Computed values

Calculations on AgMg2AlTe4 [No. 121] with r2SCAN meta-GGA yield a shear elastic modulus of 15 GPa and a Young's modulus E of 40 GPa. Calculations on MoSeS [No. 186] with HSE06+D3 yield a V/N of 17.8 Å^3/atom. Calculations on Ca2Mg2As2O [No. 139] with r2SCAN+rVV10 yield a V/N of 18.8 Å^3/atom. Calculations on BaZnAl [No. 63] with optB86b-vdW yield a sliding energy barrier of 8.39 meV Å⁻² and an interlayer sliding barrier (at the harder gap if there are two) of 8.39 meV Å⁻². With r2SCAN meta-GGA, we obtain for a neutral oxygen-site vacancy (V_O) in K2Cd2O3 [No. 14] a ΔM_tot per vacancy of 0.00 Bohr magnetons. With r2SCAN+rVV10, we obtain for PbY2Te4 [No. 12] a bulk modulus B_0 of 31 GPa. With DD-RSH-CAM with spin-orbit coupling, we obtain for Al2Ge2O7 [No. 15] a calculated lowest direct band-to-band transition energy minus band gap in DD-RSH-CAM of 0.00 eV. Calculations on CsCl-type HfRu with r2SCAN meta-GGA yield a V/N of 16.9 Å^3/atom. In the lab, it shows a volume of 16.77 Å³/atom (diffraction). Calculations on CaPtCuZn4 [No. 65] with r2SCAN meta-GGA yield a V/N of 16.4 Å^3/atom. With r2SCANh, we obtain for La7Cu16FeO32 [No. 5] (remark: the magnetic order is undecided) a highest magnetic moment on any atom of 4.01 Bohr magnetons, a μ_0M_s of 0.05 T and an energy advantage of parallel spin alignment over the best alternative arrangement of -24 meV per magnetic atom. Calculations on Na2CuP [No. 63] with r2SCAN+rVV10 yield a density of 3.05 g/cm3, an energy above the convex hull of competing phases of -39 meV per atom and a cohesive energy per atom of 2.94 eV atom⁻¹. With r2SCAN meta-GGA, we obtain for Mo4N3 [No. 12] a density of 9.31 g/cm3, an energy above the convex hull of competing phases of 65 meV per atom, a cohesive energy per atom of 5.67 eV atom⁻¹ and a N(E_F) of 0.34 per eV per atom. Calculations on brizziite (NaSbO3) with r2SCAN meta-GGA yield a calculated smallest direct band-gap energy E_g,dir of 3.78 eV. In the lab, it shows a band gap of 3.6 eV (ilmenite). With r2SCAN meta-GGA, we obtain for LaSi [No. 63] a shear elastic modulus of 45 GPa and a Young's modulus E of 112 GPa. With HSE06 hybrid DFT, we obtain for α-Ga4GeO8 [No. 12] a V/N of 10.9 Å^3/atom. In the lab, Ga4GeO8 (C2/m) shows a volume of 10.84 Å³/atom (diffraction). With r2SCAN meta-GGA, we obtain for Lu2RuSn2 [No. 55] a V/N of 22.6 Å^3/atom. With r2SCAN meta-GGA, we obtain for CdIn5O8 [No. 216] a V/N of 14.0 Å^3/atom. Calculations on Bi24SnGeO40 [No. 195] with r2SCANh yield a calculated band gap of 3.61 eV. With r2SCAN meta-GGA, we obtain for Ac3CoO6 [No. 36] a bulk modulus B_0 of 104 GPa. With r2SCAN meta-GGA, we obtain for NaMnAs [No. 129] a highest magnetic moment on any atom of 3.96 Bohr magnetons, a μ_0M_s of 0.00 T and an energy advantage of parallel spin alignment over the best alternative arrangement of -461 meV per magnetic atom. In the lab, it shows an ordered moment of 4 μB (tetragonal Cu2Sb-type, powder, for Mn, neutron diffraction). Calculations on the (113) surface plane of HfZr2O [No. 52] with r2SCAN+rVV10 yield an E_vac − E_F of 3.79 eV. With r2SCAN, from the Fermi surface, we obtain for DyAl2 [No. 227] a ⟨ω_p⟩ of 3.64 eV. With HSE06 hybrid DFT, we obtain for Ca16RhSi7O32 [P1] a calculated band gap of 2.53 eV. Calculations on Y2PdGa [P21/m] with r2SCAN meta-GGA yield a bulk modulus B_0 of 74 GPa.